Computed values

the barium titanium nitride Ba4TiN4 in P-1 was studied in r2SCAN meta-GGA, where its net moment equals 0.00 μB/atom.
The (31-1) surface of barium titanium oxide Ba2Ti3O8 in C2/m was studied in r2SCAN meta-GGA (remark: on (31−1), nearest to O), where its barrier to splitting adsorbed H2 in r2SCAN equals 0.90 eV, its barrier to splitting gaseous H2 in r2SCAN equals 0.801 eV and its transition-state energy for splitting H2 in r2SCAN equals 0.80 eV.
the black P2Zn (110) surface was studied in r2SCAN meta-GGA, where its surface energy equals 0.62 J/m2.
Within r2SCAN meta-GGA, IrSb in P63/mmc is found to have a volume of 19.6 Å³/atom.
Within r2SCAN meta-GGA, the lithium platinum arsenide Li3Pt3As2 in Cmcm is found to have a shear modulus of 36 GPa and a Young's modulus of 95 GPa.
the cobalt zirconium oxide CoZr15O32 in P1 was studied in r2SCAN meta-GGA, where its net moment equals 0.00 μB/atom.
rhombohedral NaNbO3 in R3c was studied in HSE06 hybrid DFT, where its theoretical least direct gap equals 4.36 eV, its theoretical band gap with spin-orbit coupling equals 4.33 eV, its density equals 4.56 g/cm³ and its energy above competing phases equals 12 meV/atom. Experimentally, NaNbO3 (Pbcm) has a smallest direct gap of 4.45 eV (295 K, spectroscopic ellipsometry). Experimentally, NaNbO3 (orthorhombic, Pbcm) has a density of 4.55 g/cm³. Experimentally, NaNbO3 (perovskite, Pbcm) has a band gap of 3.3 eV.
the strontium calcium germanide SrCaGe in Pnma was studied in HSE06 with spin-orbit coupling where it matters, at 300 K, where its density-of-states mass of the holes in HSE06 equals 1.27 mₑ.
the Hf-Rh-Ir compound Hf4Rh5Ir in Cmmm was studied in r2SCAN meta-GGA, where its energy of formation equals -0.86 eV/atom.
LiEr3In4 in Im-3m was studied in r2SCAN+rVV10, where its energy of formation equals -0.53 eV/atom.
Within r2SCAN meta-GGA, the aluminum titanium oxide Al2Ti7O15 in C2/m is found to have an energy of formation of -3.26 eV/atom.
Within r2SCAN+U, the potassium manganese fluoride K4MnF6 in R-3c is found to have a bulk modulus of 36 GPa.
the Th-Au compound Th2Au in I4/mcm was studied in r2SCAN+rVV10, where its elongation of the equilibrium shape equals 1, its flatness of the equilibrium shape equals 1.05, its mean surface energy of the equilibrium shape equals 1.41 J/m², its formation energy of a 5 nm particle equals -0.146 eV per atom, its sphericity of the equilibrium shape equals 0.96 and its share of the equilibrium shape on {001} equals 5.1 %.
The (110) surface of titanium zinc nitride Ti4Zn2N in Fd-3m was studied in r2SCAN meta-GGA, where its surface energy equals 2.11 J/m2.
Within r2SCAN meta-GGA, the scandium magnesium carbide Sc8MgC5 in C2/m is found to have a volume of 17.0 Å³/atom.
the lithium scandium telluride LiScTe2 in P-3m1 was studied in r2SCAN meta-GGA, where its energy of formation equals -1.40 eV/atom.
Bi12GeO20 in I23 was studied in r2SCAN meta-GGA, where its electronic permittivity equals 5.67, its lowest optical vibration at Γ equals 45 cm⁻¹ and its highest vibration at Γ, with the longitudinal shift equals 709 cm⁻¹.
ThTaC2 in R-3m was studied in r2SCAN meta-GGA, where its net moment equals 0.00 μB/atom.
Within r2SCAN+rVV10, the magnesium aluminum chromium sulfide MgAlCrS4 in Imma is found to have a volume of 18.7 Å³/atom.
Within the study of a defect (r2SCAN, against HSE06's band edges), a Co dopant on a Si site in 9R-BaO3Si is found to have a defect's formation energy in mid-gap, under the growth that favours it of -2.57 eV.
Within r2SCAN+rVV10, the silver mercury aluminum telluride AgHg2AlTe4 in I-42m is found to have a net moment of 0.00 μB/atom.
Within r2SCAN+rVV10, a neutral Se vacancy defect in cesium yttrium mercury selenide CsYHgSe3 in Cmcm is found to have a change of the net moment by a vacancy of 0.00 μB.
The (01-12) surface of dysprosium selenide Dy3Se2 in R-3m was studied in r2SCAN+rVV10, where its work function equals 2.93 eV.
Within a hydrogen-like model (on r2SCAN's band mass), a H interstitial in bixbyite In2O3 (remark: a hydrogen-like estimate) is found to have a defect's donor level, below the conduction-band bottom of 0.03 eV and a defect's deepest level, from the nearer band edge of 0.03 eV.
The (001) surface of hafnium telluride HfTe3 in P21/m was studied in DFT-LDA, where its work function equals 5.03 eV.
Within r2SCAN meta-GGA, ordered PbZr0.6Ti0.4O3 in Cm is found to have a theoretical band gap of 3.14 eV.
Within r2SCAN meta-GGA, the Ba-Pt-Au compound BaPtAu in P-6m2 is found to have a density of 10.79 g/cm³, an energy above competing phases of 91 meV/atom, a cohesive energy of 4.46 eV/atom and a states at Fermi level of 0.37 per eV per atom.
Within PET-MAD, by classical dynamics, N2SiZr4 in Cmcm (temperature: 1600) is found to have a mean linear thermal expansion from 300 K to 1600 K in dynamics under a universal potential of 10.2 10⁻⁶/K.
Within r2SCAN+rVV10, the (10-10) surface of Mg3In in P63/mmc is found to have a work function of 3.95 eV.
Within r2SCAN+rVV10, Sm16Zn7GaSb32 in I-42m is found to have a shear modulus of 36 GPa and a Young's modulus of 90 GPa.
Within the study of adsorption in HSE06 (starting from r2SCAN+rVV10's structures), the HoSbTe3 (11-20) surface in R3m is found to have an adsorption energy of CO by HSE06 of -0.55 eV.
the ordered Ba0.75Sr0.25ZrO3 (100) surface in I4/mmm was studied in band alignment in G0W0 (on r2SCAN's bands) (remark: from the mean of two faces 1.5 eV apart), where its ionisation energy by G0W0 equals 5.91 eV and its electron affinity by G0W0 at the most stable face equals 0.70 eV.